Calculated properties

## MoNbSSe3 (space group P3m1), -3% biaxial strain in the (0001) plane
PBE+D3(BJ) results
length of lattice vector a: 3.223 Å
lattice constant c: 12.57 Å
crystal density: 6.724 g/cm3
mean distance to the closest neighbouring atom: 2.499 Å
shortest S nearest-neighbour distance: 2.435 Å
maximum distance from S to its first-shell neighbors: 2.435 Å

## GeO4W (space group Pnna)
r²SCAN results
length of lattice vector a: 5.548 Å
b: 11.42 Å
lattice constant c: 4.988 Å
crystal density: 6.736 g/cm3
mean distance to the closest neighbouring atom: 1.866 Å
shortest W nearest-neighbour distance: 1.808 Å

## MgZnO2 (space group P4/mmm), -3% biaxial strain in the (001) plane
GGA-PBEsol results
length of lattice vector a: 2.914 Å
lattice constant c: 4.360 Å
crystal density: 5.459 g/cm3
mean distance to the closest neighbouring atom: 2.060 Å
shortest Mg nearest-neighbour distance: 2.060 Å
maximum distance from Mg to its first-shell neighbors: 2.180 Å

## Cd3Y (space group Fm-3m), at 1 GPa
r²SCAN results
length of lattice vector a: 7.096 Å
crystal density: 7.923 g/cm3
mean distance to the closest neighbouring atom: 3.073 Å
shortest Y nearest-neighbour distance: 3.073 Å
maximum distance from Y to its first-shell neighbors: 3.073 Å
ΔV/V_0: -1.454 %
observed: Cd3Y (Fm-3m) at ambient pressure: a = 7.412 Å (diffraction)

## GaAl4Sb5 (space group Imm2), -0.75% biaxial strain in the (010) plane
GGA-PBEsol results
length of lattice vector a: 4.327 Å
b: 21.88 Å
lattice constant c: 6.104 Å
crystal density: 4.519 g/cm3
mean distance to the closest neighbouring atom: 2.652 Å
shortest Al nearest-neighbour distance: 2.656 Å

## LiMn2S4 (space group Fd-3m)
GGA-PBE results
length of lattice vector a: 9.871 Å
crystal density: 3.385 g/cm3
mean distance to the closest neighbouring atom: 2.350 Å

## S4VW (space group P-6m2), -2% biaxial strain in the (0001) plane
PBE+D3(BJ) results
length of lattice vector a: 3.084 Å
lattice constant c: 11.92 Å
crystal density: 6.141 g/cm3
mean distance to the closest neighbouring atom: 2.359 Å
shortest V nearest-neighbour distance: 2.325 Å
maximum distance from V to its first-shell neighbors: 2.325 Å

## spinel CoO4Rh2, at 6 GPa
GGA-PBE results
length of lattice vector a: 8.469 Å
crystal density: 7.188 g/cm3
mean distance to the closest neighbouring atom: 1.980 Å
shortest Co nearest-neighbour distance: 1.951 Å
maximum distance from Co to its first-shell neighbors: 1.951 Å
ΔV/V_0: -3.017 %
observed: CoO4Rh2 (Fd-3m) at ambient pressure: a = 8.495 Å (powder, diffraction)

## HfO6Pb2Ti (space group Pmm2)
GGA-PBE results
length of lattice vector a: 4.054 Å
b: 8.012 Å
lattice constant c: 4.287 Å
crystal density: 8.786 g/cm3
mean distance to the closest neighbouring atom: 2.054 Å
shortest Pb nearest-neighbour distance: 2.504 Å

## HgPbTe2 (space group R3m), +3.6% biaxial strain in the (0001) plane
r2SCAN+D3(BJ) results
length of lattice vector a: 4.731 Å
lattice constant c: 24.54 Å
crystal density: 6.946 g/cm3
mean distance to the closest neighbouring atom: 2.933 Å
shortest Hg nearest-neighbour distance: 2.787 Å
maximum distance from Hg to its first-shell neighbors: 3.098 Å

## Ag2Cu3NiSn2 (space group Amm2)
GGA-PBEsol results
length of lattice vector a: 4.369 Å
b: 5.511 Å
lattice constant c: 10.04 Å
crystal density: 9.646 g/cm3
mean distance to the closest neighbouring atom: 2.658 Å
shortest Ni nearest-neighbour distance: 2.648 Å

## AuPdTi2 (space group Pmm2)
GGA-PBEsol results
length of lattice vector a: 2.760 Å
b: 4.618 Å
lattice constant c: 4.901 Å
crystal density: 10.61 g/cm3
mean distance to the closest neighbouring atom: 2.757 Å
shortest Pd nearest-neighbour distance: 2.757 Å

## GeN8Si3Sn2 (space group Pm)
GGA-PBEsol results
length of lattice vector a: 7.987 Å
b: 3.093 Å
lattice constant c: 8.002 Å
crystal density: 4.806 g/cm3
mean distance to the closest neighbouring atom: 1.791 Å
cell angle beta (conventional cell): 117.8 deg

## Nb5C2N3 (space group R-3m), -1.2% biaxial strain in the (0001) plane
GGA-PBEsol results
length of lattice vector a: 3.075 Å
lattice constant c: 38.83 Å
crystal density: 8.312 g/cm3
mean distance to the closest neighbouring atom: 2.179 Å
shortest C nearest-neighbour distance: 2.159 Å
maximum distance from C to its first-shell neighbors: 2.163 Å

## Fe3Mn3Sn2 (space group P-6m2)
GGA-PBEsol results
length of lattice vector a: 5.393 Å
lattice constant c: 4.200 Å
crystal density: 8.942 g/cm3
mean distance to the closest neighbouring atom: 2.505 Å

## Ni3O5Zn2 (space group R-3m), spins ferromagnetic
GGA-PBE results
length of lattice vector a: 3.026 Å
lattice constant c: 36.84 Å
crystal density: 6.598 g/cm3
mean distance to the closest neighbouring atom: 2.132 Å

## MnNi7O12 (space group Im-3)
PBE+U results
length of lattice vector a: 7.261 Å

## AlGa3In2N6 (space group P31m), +3% uniaxial strain along [1-100]
r²SCAN results
length of lattice vector a: 5.814 Å
lattice constant c: 5.298 Å
crystal density: 6.010 g/cm3
mean distance to the closest neighbouring atom: 1.953 Å
shortest Ga nearest-neighbour distance: 1.940 Å
maximum distance from Ga to its first-shell neighbors: 2.021 Å

## HfNb3O8 (space group Immm), +2.4% biaxial strain in the (010) plane
r²SCAN results
length of lattice vector a: 6.201 Å
b: 6.732 Å
lattice constant c: 7.133 Å
crystal density: 6.527 g/cm3
mean distance to the closest neighbouring atom: 2.043 Å
shortest O nearest-neighbour distance: 2.004 Å

## Lu3Gd2Si3 (space group P63/mcm)
PBE+U results
length of lattice vector a: 8.361 Å
lattice constant c: 6.355 Å

## Pt2Si (space group I4/mmm)
GGA-PBEsol results
length of lattice vector a: 3.930 Å
lattice constant c: 5.943 Å
crystal density: 15.13 g/cm3
mean distance to the closest neighbouring atom: 2.464 Å
shortest Pt nearest-neighbour distance: 2.464 Å
maximum distance from Pt to its first-shell neighbors: 2.972 Å
observed: a = 3.948, c = 5.963 Å (diffraction), density = 16.268 g/cm³ (X-ray)

## B2CoNi (space group P21/m), -1.6% uniaxial strain along [001]
GGA-PBEsol results
length of lattice vector a: 3.892 Å
b: 3.003 Å
lattice constant c: 5.523 Å
crystal density: 7.549 g/cm3
mean distance to the closest neighbouring atom: 1.937 Å
shortest Ni nearest-neighbour distance: 2.072 Å

## Co4CuRu (space group C2/m), -2.4% uniaxial strain along [100]
GGA-PBE results
length of lattice vector a: 8.274 Å
b: 2.554 Å
lattice constant c: 7.148 Å
crystal density: 9.696 g/cm3
mean distance to the closest neighbouring atom: 2.480 Å
shortest Ru nearest-neighbour distance: 2.481 Å

## Mg3S5SeZn3 (space group P3m1), -2.25% uniaxial strain along [11-20]
r²SCAN results
length of lattice vector a: 3.941 Å
lattice constant c: 19.39 Å
crystal density: 3.291 g/cm3
mean distance to the closest neighbouring atom: 2.380 Å
shortest S nearest-neighbour distance: 2.329 Å
maximum distance from S to its first-shell neighbors: 2.450 Å

## MoN2Ta (space group P-3m1)
GGA-PBE results
length of lattice vector a: 2.896 Å
lattice constant c: 5.789 Å
crystal density: 12.05 g/cm3
mean distance to the closest neighbouring atom: 2.208 Å

## CoFe3Ni8 (space group Pmmm)
GGA-PBEsol results
length of lattice vector a: 3.473 Å
b: 3.513 Å
lattice constant c: 10.40 Å
crystal density: 9.104 g/cm3
mean distance to the closest neighbouring atom: 2.450 Å

## MgPb2S2Se (space group Imm2), -4.5% biaxial strain in the (001) plane
GGA-PBEsol results
length of lattice vector a: 3.819 Å
b: 5.609 Å
lattice constant c: 12.74 Å
crystal density: 7.081 g/cm3
mean distance to the closest neighbouring atom: 2.715 Å
shortest Mg nearest-neighbour distance: 2.572 Å

## SiGe (space group P-6m2)
GGA-PBE results
length of lattice vector a: 3.946 Å
lattice constant c: 6.508 Å
crystal density: 3.811 g/cm3
mean distance to the closest neighbouring atom: 2.400 Å

## GeSe, free-standing 2D crystal, +1% uniaxial strain in its plane, at right angles to a shortest lattice vector
GGA-PBEsol results
length of lattice vector a: 3.927 Å
b: 4.091 Å
mean distance to the closest neighbouring atom: 2.507 Å
vertical distance between the top and bottom atoms: 2.638 Å
shortest Se nearest-neighbour distance: 2.507 Å
maximum distance from Se to its first-shell neighbors: 2.661 Å

## As3HfSeZr (space group P4mm)
LDA results
length of lattice vector a: 3.732 Å
lattice constant c: 7.907 Å
crystal density: 8.647 g/cm3
mean distance to the closest neighbouring atom: 2.740 Å
shortest Hf nearest-neighbour distance: 2.789 Å
maximum distance from Hf to its first-shell neighbors: 2.806 Å

## GeS4SbY (space group I-4m2), at 2 GPa
GGA-PBEsol results
length of lattice vector a: 5.373 Å
lattice constant c: 10.60 Å
crystal density: 4.469 g/cm3
mean distance to the closest neighbouring atom: 2.652 Å
shortest Ge nearest-neighbour distance: 2.606 Å
maximum distance from Ge to its first-shell neighbors: 2.687 Å

## N5Ta3Ti2 (space group R-3m), at 20 GPa
r²SCAN results
length of lattice vector a: 2.988 Å
lattice constant c: 37.39 Å
crystal density: 12.21 g/cm3
mean distance to the closest neighbouring atom: 2.111 Å
average distance from the Ti site to its 6 nearest neighbors: 2.085 Å